Calculated properties

Within r²SCAN, cubic Tl2SnCl6 (#225) is found to have a volume of 27.9 Å³/atom. In the lab, it shows a volume of 27.53 Å³/atom (diffraction).
Within HSE06+D3, YRhSe2S (Pnma) is found to have a calculated band gap of 1.10 eV.